First-principles data

MoFeBa₂O₆ (P4/mmm), P4/mmm site ordering, fraction of unlike pairs = 33% | PBE+U (remark: doubtful: it includes the strain energy of another functional's geometry) | relative energy E<sub>rel</sub> (reference: Fm-3m ordering): 52.77 meV per atom
Zn<sub>4</sub>CdO<sub>5</sub> (I-4m2) | AM05 (remark: doubtful: it includes the strain energy of another functional's geometry) | ΔE<sub>f</sub>: -1.3 eV/atom
MnCdTe<sub>2</sub> (Cm), -0.75% (001) biaxial strain | PBEsol0 | magnetic moment: 0.0 μB/atom
TiTa3NbC5 (R3m), +2.25% biaxial strain in the (10-10) plane | SevenNet-l3i5 (machine-learned potential) | total energy per atom referenced to zero strain: 17.42 meV per atom | mean in-plane stress σ<sub>∥</sub> (positive = tensile): 10.99 GPa
Zn<sub>2</sub>PbSeTe<sub>2</sub> (Cm) | DFT (PBEsol) | V/N: 30 Å^3/atom
AgIn (R-3m) | PBEsol+SOC | DOS within ~0.2 eV of E<sub>F</sub>: 0.372 states/eV per atom | avg. Fermi velocity v<sub>F</sub>: 11.42 10⁵ m/s
Sc<sub>3</sub>C<sub>2</sub>Br (P-3m1) | r2SCAN meta-GGA (remark: doubtful) | orientationally averaged effective hole mass (harmonic average): 0.721 m_e
V<sub>2</sub>LaLiO<sub>7</sub> (I-4m2), uniaxial [110] strain of +2% | r2SCAN meta-GGA | average Poisson strain: -0.908 %
Ge<sub>5</sub>S<sub>2</sub>Se<sub>3</sub> (C2/m), under 0.5 GPa | r2SCAN meta-GGA | longest S bond length in the first coordination shell: 2.743 Å | volumetric change: -0.761 %
Hf3Ti5Si8 (Pmm2), at 20 GPa | r2SCAN meta-GGA | longest Hf bond length in the first coordination shell: 2.765 Å | volumetric change: -13.19 %
LiNbO<sub>3</sub> (LN) (C2/c) | WC | V/N: 12 Å^3/atom [measured: LiNbO3 (R3c): volume 10.62 Å³/atom (diffraction)]
D022 VAl3 (I4/mmm) | r2SCAN meta-GGA (remark: doubtful) | DOS within ~0.2 eV of E<sub>F</sub>: 0.160 states/eV per atom
ReSSe (P-1), -2% (001) biaxial strain | PBE+D3(BJ) | V/N: 19 Å^3/atom
ZrSSe, nanosheet, biaxial in-plane strain ε = +3% | r2SCAN meta-GGA (remark: doubtful) | E<sub>vac</sub> − E<sub>VBM</sub>: 6.4 eV
GeSi<sub>3</sub> (P3m1), -1% (10-10) biaxial strain | HSE06 hybrid DFT | calculated min. direct gap: 1.178 eV
Ni<sub>3</sub>PdSi<sub>4</sub> (Pm) | r2SCAN+rVV10 | DOS within ~0.2 eV of E<sub>F</sub>: 0.248 states/eV per atom